DFT results

CuGeAsS (R3m) was studied in PBEsol, where its density of states N(E) averaged over approximately E_F ± 0.2 eV equals 0.087 states/eV per atom, its Voigt–Reuss–Hill shear modulus equals 35.92 GPa, its modulus of elasticity (Hill average) equals 93.46 GPa, its c11 equals 132.3 GPa, its c12 equals 61.17 GPa and its c13 equals 40.08 GPa.

hexagonal IrLu (P63/mmc, #194) (under uniaxial strain of +2.4% in the [0001] direction) was studied in r2SCAN+D3(BJ)+SOC, where its density of states N(E) averaged over approximately E_F ± 0.2 eV equals 0.726 states/eV per atom, its average Fermi velocity equals 3.856 10⁵ m/s, its energy relative to the unstrained structure equals 4.454 meV atom⁻¹ and its σ (uniaxial, tension positive) equals 2.720 GPa.

When unstrained SiC (3C (zinc blende), F-43m) is measured, the highest zone-centre phonon is 797.5 cm⁻¹ (292 K, FTIR reflectance). 2H-SiC (P63mc) (+2.4% biaxial strain in the (11-20) plane) was studied in r2SCAN+D4 (remark: without LO-TO splitting), where its highest Γ-point phonon frequency equals 803 cm^-1.

Within LDA, rhombohedral B2FeInO6 (R-3, #148) (remark: not the ground state) is found to have a largest local spin magnetic moment μ_spin of 3.977 μB.

monoclinic Ca2Cu2Ga (C2/m, #12) was studied in r2SCAN-L, where its density of states N(E) averaged over approximately E_F ± 0.4 eV equals 0.503 states/eV per atom.

hexagonal CuKSe (P-6m2, #187) was studied in HSE06, where its cell length a equals 4.188 Å, its unit cell dimension c equals 4.881 Å, its ρ equals 4.068 g/cm^3 and its mean NN distance equals 2.757 Å.

Within r2SCAN, Zr5C2N3 (P-6m2) (on the lattice of Nb5C2N3) is found to have a resistivity ρ at 300 K of 37.9 uOhm cm.

orthorhombic Al2InP3 (Immm, #71) was studied in r2SCAN, where its ρ equals 4.093 g/cm^3, its mean NN distance equals 2.533 Å, its cell length a equals 3.659 Å, its b equals 5.216 Å, its unit cell dimension c equals 11.13 Å and its mean distance d_avg of the 6 nearest atoms from the In site equals 2.688 Å.

W2CrMo3 (Amm2) was studied in r2SCAN, where its ρ equals 12.98 g/cm^3, its mean NN distance equals 2.679 Å, its cell length a equals 4.394 Å, its b equals 4.405 Å, its unit cell dimension c equals 9.350 Å and its mean separation ⟨d⟩ between chromium and its 14 closest neighbors equals 2.871 Å.

monoclinic AcLaSe4Tl2 (P2/m, #10) was studied in SG4, where its cell volume per atom equals 31.8 Å^3/atom.

NbRh2 (Fd-3m) was studied in HSE12 (remark: without LO-TO splitting), where its highest Γ-point phonon frequency equals 347 cm^-1.

Within TM, Ga2PSb (Pmc21) (remark: doubtful: the cell isn't fully relaxed) is found to have a formation enthalpy of -0.18 eV/atom.

Within r2SCAN, Sc3Ni2Zn (P4/mmm) is found to have a formation enthalpy of -0.46 eV/atom.

CsKLi2Te2 (P-3m1) was studied in WC, where its calculated minimum vertical band gap equals 2.418 eV.

trigonal BiF6HgNa (P3, #143) was studied in AM05 (remark: doubtful: it includes the strain energy of another functional's geometry), where its formation enthalpy equals -2.10 eV/atom.

Within PBEsol, tetragonal Cu8Mn (I4/mmm, #139) (remark: not the ground state) is found to have a cell volume per atom of 11.6 Å^3/atom.

monoclinic HfO4Zr (Pc, #7) was studied in LDA, where its calculated bandgap energy equals 3.84 eV.

tetragonal O6SnSr2Ti (I4/m, #87) was studied in r2SCAN, where its ε(0) equals 28.9.

Within rVV10, trigonal HfSe2Te2Ti (P3m1, #156) (ε_biax = -2% in the (0001) plane) (remark: without LO-TO splitting) is found to have a highest Γ-point phonon frequency of 278 cm^-1.

PdAu2Sn4 (R-3m) was studied in r2SCAN+rVV10, where its cell volume per atom equals 22.6 Å^3/atom.

tetragonal AsBaCs (P4/nmm, #129) was studied in LDA, where its formation enthalpy equals -0.93 eV/atom.

Within r2SCAN, orthorhombic AlN3Sc2 (Immm, #71) (under uniaxial strain of -0.5% in the [001] direction) is found to have a frequency of the lowest Γ-point optical mode (negative values denote imaginary frequencies) of -58.33 cm^-1.

Within HSE06, MgMo2Pt3 (P4/mmm) (remark: doubtful: the average over energy may be far from the value at the Fermi level itself, and can even change the other way) is found to have a density of states N(E) averaged over approximately E_F ± 0.2 eV of 0.498 states/eV per atom.

monoclinic CaF8Y2 (C2/m, #12) was studied in r2SCAN+D3(BJ), where its m_e* equals 0.65 m0.